First-principles data

When rock-salt HgO (space group Fm-3m) (at 16 GPa) is calculated with MACE-MPA-0 (machine-learned potential), the average volume per atom is 13.6 Å^3/atom. As measured, HgO (Imm2) at ambient pressure has a volume of 16.13 Å³/atom (diffraction).
We ran r2SCAN on PtCoMg₄Ba₂ (space group Pm, monoclinic) and found that its average volume per atom is 27.3 Å^3/atom.
When CoLaSi₂ (space group Cmcm, orthorhombic) is calculated with SevenNet-0 (machine-learned potential), the average volume per atom is 18.0 Å^3/atom.
When Heusler InPd₂Mn is calculated with LDA, the average volume per atom is 15.1 Å^3/atom.
When ordered Cd₀.₂Hg₀.₈Se₀.₂Te₀.₈ (space group Imm2, orthorhombic) is calculated with r2SCANh, the average volume per atom is 33.8 Å^3/atom.
We ran SG4 on MgZnSe2 (space group Cm) and found that its average volume per atom is 24.2 Å^3/atom.
When Mn₅Fe₂ (space group Immm, orthorhombic) is calculated with PBEsol (remark: doubtful), the average volume per atom is 10.3 Å^3/atom.
We ran PBEsol on Si3CoPt4 (space group C2/m) and found that its average volume per atom is 13.8 Å^3/atom.